DFT results

When Zn2AsBr (#156) is calculated with LDA, the bulk modulus is 43 GPa. We ran MACE-MPA-0 (machine-learned potential) on Fe5Rh4Ir (#83) and found that its bulk modulus is 201 GPa. We ran MACE-MPA-0 (machine-learned potential) on CSi3 (#115) (remark: doubtful: it relaxed to a cell whose proportions differ from the given one's by over 8%) and found that its bulk modulus is 110 GPa. We ran PBEsol on Cd5HgTe6 (P3m1) and found that its bulk modulus is 41 GPa. When Ta3Hg (#221) is calculated with PET-OMAD-S (machine-learned potential) (remark: doubtful: the cell is unstable against strain in DFT), the bulk modulus is 182 GPa. When cadmium aluminum selenide (CdAl2Se4) (#227) (keeping the CdCr2Se4 lattice) is calculated with r2SCAN, the bulk modulus is 76 GPa. Experiment gives unstrained CdAl2Se4 (tetragonal, chalcopyrite type, I-4) a bulk modulus of 52.1 GPa (Birch-Murnaghan fit). We ran MACE-MPA-0 (machine-learned potential) on Mn2Fe2N (Pmma) and found that its bulk modulus is 155 GPa. When MoRu2Ni (P-6m2) is calculated with PET-OMat-S (machine-learned potential), the bulk modulus is 244 GPa. When GdNi2Si3 (#191) is calculated with PET-OMat-S (machine-learned potential), the bulk modulus is 132 GPa. When ordered Mg0.75Zn0.25O (#123) is calculated with optB86b-vdW, the bulk modulus is 164 GPa. We ran PBE on PtHg2 (Fm-3m) and found that its bulk modulus is 81 GPa. When MgGeN2 (P3m1) is calculated with RPBE, the bulk modulus is 110 GPa. We ran PBEsol on MoCo2 (#227) (keeping the NbCo2 lattice) and found that its bulk modulus is 217 GPa. When Sc4CdAs4S (#160) is calculated with PET-OMat-S+D3(BJ) (machine-learned potential), the bulk modulus is 59 GPa. We ran PET-OMat-S (machine-learned potential) on AgHgClBr (#156) and found that its bulk modulus is 19 GPa. When titanium disulfide (TiS2) (#164) is calculated with PBE+D3(BJ), the bulk modulus is 46 GPa. In experiments on it, the bulk modulus is 45.9 GPa (by x-ray diffraction under pressure). When face-centered cubic ruthenium (at p = 4 GPa) is calculated with PBEsol, the bulk modulus is 362 GPa. Experimentally, Ru (P63/mmc) at ambient pressure has a bulk modulus of 320.8 GPa (300 K). When body-centered cubic lithium is calculated with r2SCAN+D3(BJ), the bulk modulus is 14 GPa. When Li (Im-3m) is measured, the bulk modulus is 11.6 GPa (bcc, 298 K). When ordered In0.5Ga0.5S (#160) is calculated with PET-MAD-S 1.6+D3(BJ) (machine-learned potential), the bulk modulus is 36 GPa. When AlB4P5 (#160) is calculated with PET-MAD-S 1.6 (machine-learned potential), the bulk modulus is 141 GPa. When Rb5Cl4I (P4/mmm) is calculated with PET-MAD-S 1.6 (machine-learned potential), the bulk modulus is 13 GPa. When Y4PTe3 (#221) is calculated with PBE, the bulk modulus is 68 GPa. When Zr2NbO6 (#164) is calculated with SevenNet-0 (machine-learned potential), the bulk modulus is 213 GPa. When VPtNi2Si4 (#6) is calculated with PET-OMat-S (machine-learned potential), the bulk modulus is 158 GPa. We ran rigid-ion Morse (force field) on Ba3ZrSn2O9 (#65) and found that its bulk modulus is 162 GPa. When TlAlSSe (#160) is calculated with SevenNet-l3i5 (machine-learned potential), the bulk modulus is 46 GPa. When LiYS2 (#166) (keeping the LiScS2 lattice) is calculated with PET-OMat-S (machine-learned potential), the bulk modulus is 80 GPa. When Hf3Si3N8 (#174) is calculated with PET-OMat-S+D3(BJ) (machine-learned potential), the bulk modulus is 143 GPa. When NaSbSe2 (#166) (keeping the NaAsSe2 lattice) is calculated with r2SCAN, the bulk modulus is 66 GPa. When CoFePd3Ni3 (#115) is calculated with SevenNet-l3i5 (machine-learned potential), the bulk modulus is 128 GPa. When ordered Cd0.5Zn0.5Se (#156) is calculated with PET-OMAD-S (machine-learned potential), the bulk modulus is 55 GPa. When cubic barium fluoride is calculated with MACE-MPA-0 (machine-learned potential), the bulk modulus is 56 GPa. In the lab, it shows a bulk modulus of 57 GPa (cubic, polycrystal, 293 K).